{"formula": "Y3Hf3CoHg2", "sg": "Amm2", "case": "neutral Y-on-Hg antisite, 27-atom cell", "xc": "PBE", "density of states within about 0.4 eV of the Fermi level [states/eV per atom]": 1.092}
{"formula": "TaWN2 (100)", "sg": "No. 44", "case": "d_slab = 4.4 Å", "xc": "r2SCAN", "remark": "doubtful: it includes the strain energy of another functional's geometry", "surface energy [J/m²]": 2.84}
{"formula": "A7 Sb (0001)", "case": "d_slab = 3.7 Å", "xc": "PBEsol", "mean distance to the nearest neighbour [Å]": 2.937, "distance between the film's outermost nuclei [Å]": 1.547, "shortest distance between two atoms [Å]": 2.937}
{"formula": "chalcopyrite CdSiAs2", "sg": "I-42d", "xc": "r2SCAN+D3(BJ)", "remark": "doubtful: it includes the strain energy of another functional's geometry", "energy of formation [eV per atom]": -0.19, "expt.": "formation enthalpy = -74.5 kJ/mol"}
{"formula": "Bi4SeS3Cl4", "sg": "Pm", "xc": "PBE+D3(BJ)", "remark": "doubtful: the cell and its end members may not have kept one structure", "energy of mixing from BiSCl and BiSeCl in the Pnma structure [meV/atom]": 3.731}
{"formula": "Ta4Mo2SiCN4", "sg": "No. 44", "xc": "PBEsol", "remark": "doubtful: it includes the strain energy of another functional's geometry", "energy of formation [eV per atom]": -0.60}
{"formula": "Al5PAs2Sb2", "sg": "No. 8", "case": "Sb-site Sn (SnSb) (site 1 of 2), substitution level 1/6", "xc": "HSE06", "remark": "doubtful", "net spin moment of the cell [μB]": 0.000, "largest spin moment on one atom [μB]": 0.000}
{"formula": "SiO2", "case": "(110) surface slab, with a thickness of about 12 Å", "xc": "r2SCAN", "ionization potential [eV]": 8.45}
{"formula": "Cs2SnGeCl6", "sg": "No. 123", "xc": "r2SCAN", "remark": "doubtful: it includes the strain energy of another functional's geometry", "energy of formation [eV per atom]": -1.56}
{"formula": "WTeO6 (10-10)", "sg": "No. 148", "case": "d_slab = 4.4 Å", "xc": "r2SCAN", "electron affinity [eV]": 7.60}
{"formula": "GeSi5", "sg": "No. 12", "case": "neutral Ge vacancy (VGe), Ge-rich limit, 36-atom supercell", "xc": "LDA", "defect formation energy [eV]": 3.11}
{"formula": "SnBiSbTe4", "sg": "No. 12", "xc": "PBEsol", "remark": "doubtful: the gap is so narrow that the bands may be crossed or inverted", "calculated band gap [eV]": 0.14}
{"formula": "ScInGa2O6", "sg": "No. 164", "xc": "PBEsol", "remark": "without LO-TO splitting", "top optical phonon [cm⁻¹]": 668}
{"formula": "TiS", "case": "(10-10) surface slab, thickness of about 8 Å, with substitution of the outermost S by Te", "xc": "PBE", "net moment [μB per atom]": 0.28}
{"formula": "GeSiO4", "sg": "No. 5", "case": "Si-site Ga (GaSi), substitution level 1/6", "xc": "PBE+D3", "net spin moment of the cell [μB]": 0.994, "largest spin moment on one atom [μB]": 0.164}
{"formula": "Ti2N2O (010)", "sg": "No. 36", "case": "d_slab = 9.0 Å", "xc": "PBEsol", "electron affinity [eV]": 2.65}
{"formula": "Ti5Nb2N7", "sg": "No. 12", "xc": "PBE", "lattice constant a [Å]": 10.10, "lattice constant b [Å]": 3.036, "lattice constant c [Å]": 9.124}
{"formula": "wurtzite AlN (10-10)", "case": "d_slab = 16.2 Å", "xc": "PBE", "ionization potential [eV]": 5.64, "expt.": "AlN (P63mc): ionisation energy = 9.5 eV (air-exposed epitaxial film, unchanged after sputter and anneal, synchrotron ARUPS)"}
{"formula": "Sn2GeSe6", "sg": "No. 12", "xc": "vdW-DF-cx", "calculated band gap [eV]": 0.00}
{"formula": "Ga4Se3S", "sg": "P3m1", "case": "Hg substituting for Ga (site 1 of 4), 1 in 16", "xc": "LDA", "remark": "doubtful: it includes the strain energy of another functional's geometry", "substitution energy [eV]": 1.40}
{"formula": "Pt2Si3 (0001)", "sg": "No. 194", "case": "d_slab = 18.1 Å", "xc": "PBE", "surface energy [J/m²]": 1.11}
{"formula": "RuPtCu2Al4", "sg": "No. 35", "xc": "PET-OMat-S (machine-learned potential)", "bulk modulus [GPa]": 160}
{"formula": "AlInGa2S6", "sg": "R3", "xc": "HSE06", "calculated widest gap near the Fermi level [eV]": 1.999, "calculated gap between filled and empty levels [eV]": 1.999}
{"formula": "HfTiN2", "sg": "P4/mmm", "case": "neutral N interstitial, 32-atom cell", "xc": "r2SCAN", "largest shift of a host atom [Å]": 0.676}
{"formula": "AlSb", "case": "(110) film, about 9 Å thick", "xc": "HSE06@PBE", "ionization potential [eV]": 5.19}
{"formula": "Ge", "sg": "No. 206", "xc": "rVV10", "density of states within about 0.4 eV of the Fermi level [states/eV per atom]": 0.222}
{"formula": "HfTiC (010)", "sg": "No. 65", "case": "d_slab = 15.3 Å", "xc": "PBEsol", "density of states within about 0.2 eV of the Fermi level [states/eV per atom]": 0.639}
{"formula": "In6AlP2As5", "sg": "No. 8", "case": "In-site Pb (PbIn) (site 1 of 6), dopant: Pb, 8.33%", "xc": "PBE", "calculated gap between filled and empty levels [eV]": 0.000}
{"formula": "Sn3Si5", "sg": "No. 160", "case": "neutral Si vacancy (VSi) (site 3 of 5), Si-rich limit, 32-atom supercell", "xc": "PBE", "defect formation energy [eV]": 1.74}
{"formula": "MoReS4", "sg": "No. 6", "case": "2D sheet, 1L nanosheet", "xc": "PBE+D3(BJ)", "work function [eV]": 4.51}
{"formula": "Ba2ZrSnO6", "sg": "No. 123", "case": "neutral native Sn interstitial (Sn_i), periodic cell with 30 atoms", "xc": "HSE06@PBE", "calculated widest gap near the Fermi level [eV]": 2.586, "calculated gap between filled and empty levels [eV]": 1.004, "expt.": "undoped BaZr0.5Sn0.5O3 (alloy, Pm-3m): band gap = 4.2 eV (UV-vis diffuse reflectance at room temperature)"}
{"formula": "TaTi3Si4", "sg": "No. 47", "case": "Si-site Sn (SnSi) (site 2 of 2), dopant: Sn, 25%", "xc": "WC", "density of states within about 0.4 eV of the Fermi level [states/eV per atom]": 0.631}